DFT results

- WGa4 (Immm): PET-OMat-S (machine-learned potential) formation enthalpy 0.3 eV atom⁻¹
- RhPtAl2 (C2/m): DFT-PBE (remark: doubtful: it includes the strain energy of another functional's geometry) formation enthalpy -0.8 eV atom⁻¹
- Au2SnS3 (Cc): DFT-PBE formation enthalpy -0.2 eV atom⁻¹
- VMn4Si2 (P42nm): DFT-PBE formation enthalpy -0.2 eV atom⁻¹
- ferroelectric orthorhombic HfO2: LAK formation enthalpy -3.9 eV atom⁻¹; vs experiment: HfO2 (P21/c): formation enthalpy = -1145 kJ/mol (298 K, Barin thermochemical tables)
- Ta3Co3GeSi2 (P-6): AM05 formation enthalpy -0.6 eV atom⁻¹
- WReTe4 (P-6m2): r2SCAN+rVV10 formation enthalpy 0.1 eV atom⁻¹
- InGa3Se4 (P3m1): PET-OMat-S+D3(BJ) (machine-learned potential) formation enthalpy -0.5 eV atom⁻¹
- Cu2ZnSnS4 (I-4): PET-OMat-S (machine-learned potential) formation enthalpy -0.5 eV atom⁻¹; vs experiment: formation enthalpy = -467.6 kJ/mol
- Mn2CoCuSb2 (R3m): PET-OMat-S (machine-learned potential) formation enthalpy 0.0 eV atom⁻¹
- V4GeS8 (F-43m): DFT-PBE formation enthalpy -0.9 eV atom⁻¹
- GeSi5C6 (P31m): DFT-PBEsol formation enthalpy -0.2 eV atom⁻¹
- In4AlP2Sb3 (Imm2): MACE-MPA-0 (machine-learned potential) formation enthalpy -0.2 eV atom⁻¹
- Na2Mg2CSe (Pmm2): DFT-PBEsol formation enthalpy 0.0 eV atom⁻¹
- PdPtTe2Se2 (P2/m): DFT-r2SCAN (remark: doubtful: it includes the strain energy of another functional's geometry) formation enthalpy -0.3 eV atom⁻¹
- FePt3 (P4/mmm): AM05 formation enthalpy -0.2 eV atom⁻¹; vs experiment: FePt3 (Pm-3m): formation enthalpy = -82.6 kJ/mol, or -0.214 eV per atom (give or take 0.024)